Computed values

| Crystal | Space group | Functional | Remark | Result | experimental value |
|---|---|---|---|---|---|
| C13H17NOS | P-1 | HSE06 | - | computed Eg^dir 4.16 eV; computed band-gap energy (incl. SOC) 4.00 eV | - |
| Bi2PrO4I | P4/mmm | HSE06 | 4f levels left out | computed Eg^dir 2.46 eV | - |
| lanthanum thulium sulfide LaTm3S6 | P2_1/m | HSE06 | 4f levels left out | computed Eg^dir 1.80 eV | - |
| barium bismuth indium sulfide Ba2BiInS5 | Cmc2_1 | GW (G0W0@r²SCAN) | - | computed Eg^dir 3.05 eV; renormalisation factor Z at the valence-band maximum 0.77; quasiparticle renormalization factor Z at the CBM 0.80; computed band-gap energy (incl. SOC) 2.45 eV; computed direct band gap with SOC 2.89 eV | band gap = 1.55 eV (UV-vis-NIR optical absorption) |